DFT results

Within PET-OMat-S (machine-learned potential), cubic GaN (biaxial ε_∥ = -2.4%, (110) plane) is found to have a min. optical phonon freq. at Γ (imag. as negative) of 533.1 1/cm.

ordered PbS0.25Se0.75 (space group P4/mmm) was studied in GFN1-xTB (tight binding), where its energy difference ΔE with respect to the Pmm2 phase equals 8.25 meV atom⁻¹.

Within DFT-LDA, PbHfO2S (space group P4/mmm) (3 GPa) is found to have a unit-cell parameter a of 4.026 Å, a c lattice constant of 4.995 Å, a density ρ of 9.224 g cm⁻³, an average nearest-neighbor distance of 2.277 Å, a shortest Pb nearest-neighbour distance of 2.847 Å and a longest Pb–X distance (X = first-shell neighbor) of 3.208 Å.

Within DFT (PBEsol), cuprite (Cu2O) (+2.4% (111) biaxial strain, out-of-plane dimension fixed) is found to have an average nearest-neighbor distance of 1.868 Å, a shortest O nearest-neighbour distance of 1.866 Å and a longest O–X distance (X = first-shell neighbor) of 1.871 Å.

Within DFT (PBE), ZrO2 (space group P42/nmc) (+3% biaxial strain in the (110) plane) (remark: without LO-TO splitting) is found to have a highest Γ-point phonon frequency of 598 1/cm. In experiments on unstrained ZrO2 (tetragonal, P42/nmc), the highest zone-centre phonon is 648 cm⁻¹ (powder, Raman spectroscopy).

Within MACE-MPA-0 (machine-learned potential), inverse perovskite Sc3AlN is found to have a K_0 of 105 GPa.

B4PN3 (space group P-43m) was studied in PBE+D3(BJ), where its K_0 equals 281 GPa.

Within DFT (PBE), fluorite-type NiSi2 (biaxial ε_∥ = -0.75%, (001) plane) is found to have a volume of 13.4 A^3/atom. Measurements on unstrained NiSi2 (Fm-3m) find a volume of 13.17 Å³/atom (diffraction).

MgZnSSe (space group P3m1) was studied in DFT (PBE), where its calculated bandgap equals 1.58 eV.

ordered Si0.5Ge0.5 (space group I-4m2) (under uniaxial strain of +2% in the [110] direction) was studied in GFN1-xTB (tight binding), where its E_strain equals 2.362 meV atom⁻¹ and its uniaxial stress (tension positive) equals 1.677 GPa.

Within PBE+D3(BJ), MgAl2SnO6 (space group P-3m1) (-3% (0001) biaxial strain, out-of-plane dimension fixed) (remark: doubtful: the gap is so narrow that the bands may be inverted) is found to have a reciprocal of the direction-averaged inverse hole effective mass of 0.995 m_e.

Within DFT (PBEsol), ordered Hf0.5Ti0.5O2 (space group I-4m2) (-2.4% (001) biaxial strain, out-of-plane dimension fixed) (remark: without LO-TO splitting) is found to have a highest Γ-point phonon frequency of 758 1/cm.